GGA-PBEsol run on orthorhombic In3Ti5 in No. 65 finished: calculated band gap = 0.00 eV
HSE06+D3 run on monoclinic C3H4I2O2 in No. 14, 1.5 GPa finished: calculated band gap = 3.73 eV
rev-vdW-DF2 run on rhombohedral Ca2N in No. 166 finished: calculated band gap = 0.00 eV
HSE06 hybrid DFT run on tetragonal Al2CaS4 in No. 97 finished: calculated band gap = 4.54 eV [observed: Al2CaS4 (Fddd): band gap = 4.83 eV (single crystal, 13 K, optical absorption)]
HSE06 hybrid DFT run on tetragonal AuIr2Zr in No. 123, -1% strain applied along the [001] axis finished: calculated band gap = 0.00 eV
HSE06 hybrid DFT run on cubic SnSr6SiNF in No. 216 finished: calculated band gap = 0.38 eV
HSE06+D3 run on γ-GaSe, +2.4% strain applied along the [1-100] axis finished: calculated band gap = 1.64 eV [observed: unstrained GaSe (R3m): band gap = 2.0 eV]
r2SCAN meta-GGA run on tetragonal TiCdN2 in No. 122, in the unit cell of ZnTiN2 finished: calculated band gap = 1.90 eV
r2SCAN meta-GGA run on rhombohedral NbAs6O12 in No. 148 finished: calculated band gap = 0.00 eV
MGGAC run on monoclinic PtSn2Se6 in No. 12, (001) in-plane biaxial strain of -2% finished: calculated band gap = 1.14 eV
r2SCAN+rVV10 run on orthorhombic NiHfSi3 in No. 65 finished: calculated band gap = 0.00 eV
HSE06 hybrid DFT run on tetragonal Zn2SnCdTe4 in No. 82, +1.5% biaxial strain in (001), no Poisson relaxation finished: calculated band gap = 0.91 eV
HSE12s run on orthorhombic MoTa11 in No. 71 finished: calculated band gap = 0.00 eV
GW (G₀W₀@r2SCAN) run on triclinic C5H6N2O5 in No. 2 finished: calculated band gap = 5.22 eV
r2SCAN meta-GGA run on monoclinic PbCu2GeS2Se2 in No. 5 finished: calculated band gap = 1.06 eV
r2SCAN meta-GGA run on Hf2Nb3MoN6 in Amm2, -1% biaxial strain in the (001) plane finished: calculated band gap = 0.00 eV